compound  symmetry  system  experiment  theory  remark  result
monoclinic Mg3N2O8  P21/c, monoclinic  -  -  GGA-PBE  -  volume 10.9 Å3/atom
CdI2-type SnSe2  -  -  -  optB88-vdW  -  elastic stiffness coefficient c33 33.80 GPa; elastic stiffness coefficient c44 9.95 GPa; ν_VRH 0.276
w-BN  P63mc, hexagonal  uniaxial strain ∥ [0001]: -1%  unstrained BN (hexagonal, P63/mmc): band gap 6.4 eV (approximate)  GW (G0W0@LDA)  -  calculated VBM–CBM gap 7.11 eV
Tl3NbS2Se2  Fmm2  -3.6% biaxial strain in the (001) plane  -  LDA  -  calculated VBM–CBM gap 1.20 eV
orthorhombic Co2P  -  +1.2% isotropic strain within the (100) plane  unstrained Co2P (Pnma): volume 10.92 Å³/atom (diffraction)  PET-OMat-S (machine-learned potential)  -  volume 10.8 Å3/atom
tetragonal InBiGe2P4  I-4, tetragonal  in the unit cell of NaBiGe2P4  -  GGA-PBE  -  DOS within ~0.2 eV of E_F 0.405 states/eV per atom
orthorhombic MnFePtNi  Cmmm, orthorhombic  -  -  LDA  -  calculated VBM–CBM gap 0.00 eV
rhombohedral RhCo  R-3m, rhombohedral  at p = 12 GPa  -  GGA-PBEsol  -  volume change -4.815 %
PtAg2NiSi4  Pm  -  -  LDA  doubtful: it includes the strain energy of another functional's geometry  formation enthalpy -0.13 eV per atom
orthorhombic tridymite (SiO2)  C2221  +2% biaxial strain in the (001) plane, other dimensions held  unstrained SiO2 (P42/mnm): highest zone-centre phonon 966.2 cm⁻¹ (Raman)  GGA-PBE  without LO-TO splitting  highest optical phonon frequency at Γ 1215 cm⁻¹
tetragonal BaSr2Zr3O9  P4/mmm, tetragonal  -  -  rigid-ion Morse (force field)  -  bulk elastic modulus 181 GPa
hexagonal Ge3Si3N8  P-6, hexagonal  +1% isotropic strain within the (0001) plane  -  PBE+D3  -  volume 11.7 Å3/atom